PW91 run on PbSn (#166), starting from the CuPt-type structure finished: calculated bandgap energy = 0.00 eV
r2SCAN run on Mg2N5P3Si4Zn2 (#1), [100] axis strained uniaxially by +2% finished: calculated bandgap energy = 2.31 eV
LDA (VWN) run on rock-salt CV, P = 3 GPa finished: calculated bandgap energy = 0.00 eV [experimental value: CV (NaCl type, Fm-3m) at ambient pressure: band gap = 0 eV (a metal, no gap)]
AM05 run on cubic perovskite HfO3Pb finished: calculated bandgap energy = 2.36 eV [experimental value: HfO3Pb (perovskite, Pbam): band gap = 3.4 eV (optical measurement)]
PBEsol run on CoAgAl2 (P4/mmm), on the lattice of CoCuAl2 finished: calculated bandgap energy = 0.00 eV
HSE06@PBE run on CdCl3Rb (#186) finished: calculated bandgap energy = 4.82 eV
LDA run on RuCoNi (I4mm), on the lattice of FeCoNi finished: calculated bandgap energy = 0.00 eV
LDA (VWN) run on ordered Ge0.5Si0.5O2 (#65) finished: calculated bandgap energy = 3.31 eV
mBJ run on Mg4SnSiO8 (F-43m) finished: calculated bandgap energy = 5.11 eV
GW (G0W0@PBE) run on rock-salt SrTe (#225), +3% (001) biaxial strain, out-of-plane dimension fixed finished: calculated bandgap energy = 2.98 eV [experimental value: unstrained SrTe (Fm-3m): smallest direct gap = 3.6 eV (optical spectroscopy)]
HSEsol run on O8Si2SnTi (#44) finished: calculated bandgap energy = 3.50 eV
PBEsol run on N4Si2Zr (#11), lattice parameters set to GeSi2N4 values finished: calculated bandgap energy = 1.87 eV
PBE run on Se2Te2Zr5 (#12), +2% (100) biaxial strain, out-of-plane dimension fixed finished: calculated bandgap energy = 0.00 eV
r2SCAN run on NiIn2O4 (I4/mmm), on the lattice of NiY2O4 finished: calculated bandgap energy = 0.00 eV
HSE06@PBE run on SnGeSi2O8 (C2), +2% uniaxial strain along [100] finished: calculated bandgap energy = 5.12 eV
HSE06 run on Ga3In2N6Sc (#157) finished: calculated bandgap energy = 2.61 eV